formula, space group, case, expt., theory, remark, mean atomic volume [A^3/atom]
beta-Sn, No. 141, under biaxial strain of +1.5% in the (001) plane, unstrained Sn (I41/amd): volume = 27.05 Å³/atom (diffraction), GFN1-xTB (tight binding), -, 23
cubic Laves phase YPt2, -, -, volume = 18.22 Å³/atom (diffraction), PET-MAD-S 1.6 (machine-learned potential), -, 19
Ti2HfCN2, No. 139, -, -, vdW-DF-cx, -, 11
A15 Mo3Os, No. 223, -, volume = 15.33 Å³/atom (diffraction), PET-OMat-S (machine-learned potential), -, 15
β-cristobalite SiO2, No. 122, under biaxial strain of -1% in the (001) plane, unstrained SiO2 (P3121): volume = 12.62 Å³/atom (diffraction), LDA, -, 13
Ga2AlBN4, No. 111, -, -, PBEsol, -, 10
wurtzite AlP, P63mc, -, -, LAK, -, 21
cubic BAs, -, under biaxial strain of +2.4% in the (111) plane, unstrained BAs (F-43m): volume = 13.63 Å³/atom (diffraction), PBEsol, -, 14
Sc3Rh2Au, No. 164, -, -, rSCAN, -, 18
antifluorite Li2Se, -, pressurized to 6 GPa, Li2Se (Fm-3m) at ambient pressure: volume = 18.05 Å³/atom (diffraction), PBEsol, -, 15
sinoite (Si2N2O), -, -, volume = 11.82 Å³/atom (diffraction), PET-OMat-S (machine-learned potential), -, 12
CsBi, P4/mmm, -, -, r2SCAN, -, 41
zincblende Si0.5Ge0.5, -, -, -, GFN1-xTB (tight binding), -, 23
NaInSe2, C2/m, -, NaInSe2 (R-3m): volume = 23.79 Å³/atom (diffraction), LDA, -, 23
rock-salt SrS, Fm-3m, at 4 GPa, SrS (Fm-3m) at ambient pressure: volume = 27.27 Å³/atom (diffraction), PET-OMat-S (machine-learned potential), -, 26
CaBe2P2, No. 164, -, -, PBEsol, -, 16
Mo2RuCu, No. 99, -, -, PBEsol, -, 14
diamond (C), -, under biaxial strain of +1.6% in the (001) plane, "unstrained C (Fd-3m): volume = 5.67 Å³/atom (303 K, diffraction)", AIREBO (force field), -, 6
CaF2-type PtGa2, -, pressurized to 6 GPa, PtGa2 (Fm-3m) at ambient pressure: volume = 17.21 Å³/atom (diffraction), PBEsol, -, 17
WMoN, No. 160, -, -, SevenNet-l3i5 (machine-learned potential), -, 12
wurtzite InN, No. 186, under biaxial strain of -3% in the (0001) plane, unstrained InN (P63mc): volume = 15.39 Å³/atom (diffraction), PBEsol, -, 15
HfZrTiN3, No. 107, -, -, PET-OMat-S (machine-learned potential), -, 11
ordered Mg0.25Cd0.75O, No. 221, -, -, PBEsol, -, 12
rock-salt ScP, Fm-3m, -, volume = 18.74 Å³/atom (diffraction), PET-OMat-S (machine-learned potential), -, 19
TaGe, P63/mmc, -, -, PBEsol, -, 21
ZrSiSe, No. 129, -, volume = 18.30 Å³/atom (diffraction), PBEsol, doubtful, 18
ordered Cd0.5Zn0.5S, No. 115, -, -, PBEsol, -, 22
cubic Li2S, -, -, volume = 15.62 Å³/atom (diffraction), PBE, -, 15
argutite (GeO2), -, -, volume = 9.23 Å³/atom (diffraction), PBEsol, -, 9
CaAl2Si2-type BaMg2As2, No. 164, -, -, PET-OMAD-S (machine-learned potential), -, 27
ordered In0.25Al0.75As, No. 215, -, -, LDA, -, 24
antifluorite Li2O, -, -, volume = 8.19 Å³/atom (diffraction), LDA, -, 8